Mg₂TiGeSe₆ (space group R3) by DFT-PBE (remark: doubtful) => density of states within about 0.2 eV of the Fermi level 0.088 states/eV per atom
Mg₄Ga₂O₇ (space group P6₃/mmc), under 4 GPa by r2SCAN+rVV10 => electron effective mass 0.32 m_e
PdPt3Ge4 (space group Pm), +2.25% biaxial strain in the (010) plane, other dimensions held by DFT-PBE => density of states within about 0.2 eV of the Fermi level 0.290 states/eV per atom, energy relative to the unstrained cell 14.56 meV/atom, mean in-plane stress, positive in tension 6.013 GPa
Y₃GaN₄ (space group P3m1), under 8 GPa by DFT-PBE => volume 15.3 Å³/atom
tetragonal rutile SnO₂, relaxed from the Pnnm structure by DFT (r2SCAN) => volume 12.1 Å³/atom [experimental value: volume = 11.92 Å³/atom (diffraction)]
Nb₂CIn MAX phase by DFT (r2SCAN) => lowest optical phonon at the zone centre (negative if imaginary) 67.64 cm⁻¹
Ga₂AlPAs₂ (space group Imm2) by MACE-MPA-0+D3(BJ) (machine-learned potential) => formation energy -0.39 eV/atom
MgMn₄O₈ (space group R3̄m) by DFT-PBEsol => formation energy -1.87 eV/atom
BaPbSn₂O₆ (space group P4/mmm), under +3.6% shear between [110] and [001] by B3LYP => computed smallest direct gap 3.909 eV
NaAu₂Ni₂P₄ (space group P3̄m1) by DFT (LDA) => volume 16.7 Å³/atom
FeAsS (space group P2₁/c), under +4.5% shear between [100] and [010] by DFT-PBEsol (remark: doubtful) => electron effective mass 2.87 m_e
TiO₂ (space group I4₁/amd), lattice fixed to that of HfO₂ by DFT-PBE => mean distance to the nearest neighbour 2.080 Å, mean distance from the Ti site to its 6 nearest neighbours 2.081 Å
GdAu₂ (space group P6/mmm), under 3 GPa by DFT-PBEsol => transverse speed of sound in a polycrystal 1.319 km/s, elastic Debye temperature 162.3 K
ordered ZnS₀.₅Se₀.₅ (space group P6₃mc), +2% (0001) biaxial strain by PET-OMat-S (machine-learned potential) => energy relative to the unstrained cell 6.996 meV/atom, mean in-plane stress, positive in tension 2.469 GPa
Ti6InAlC2 (space group P4/mmm), +6.75% shear strain between [001] and [100] by PET-OMAD-S (machine-learned potential) => energy relative to the unstrained cell 15.14 meV/atom, shear stress 5.101 GPa
Al2B2N3Sb (space group P3m1) by PET-OMAD-S (machine-learned potential) => volume 11.1 Å³/atom
zabuyelite (Li₂CO₃) (space group C2/c), -2.25% (100) biaxial strain by DFT-PBE => longest distance from Li to its first shell of neighbours 2.019 Å, strain normal to the (100) plane 1.548 %
K2GeAs2 (space group Ibam) by DFT-PBE => lattice constant a 7.093 Å, lattice constant b 13.51 Å, lattice constant c 6.665 Å, density 3.128 g/cm³, mean distance to the nearest neighbour 2.868 Å [experimental value: a = 7.028, b = 13.292, c = 6.548 Å (diffraction, on the paper's own axes)]
EuTe (space group Fm-3m) by DFT-PBEsol => volume 32.4 Å³/atom [experimental value: volume = 35.68 Å³/atom (diffraction)]
BiSbSTe₂, 2D slab, -0.5% equibiaxial in-plane strain by hybrid DFT (HSE06) => ionization potential 5.46 eV
Na₄CuPdF₈ (space group P1̄) by PBEsol+U => largest spin moment on one atom 0.763 μB
SnPtTe₄, 2D slab, +1.2% equibiaxial in-plane strain by DFT-PBEsol => ionization potential 4.85 eV
Cr₂Fe₂C (space group P4/mmm), uniaxial strain ε = -2% along [001] by DFT-PBE (remark: doubtful) => volume 10.2 Å³/atom
InB₃N₂As₂ (space group R3m), lattice fixed to that of GaB₃N₂As₂ by LAK (remark: doubtful) => density of states within about 0.2 eV of the Fermi level 0.078 states/eV per atom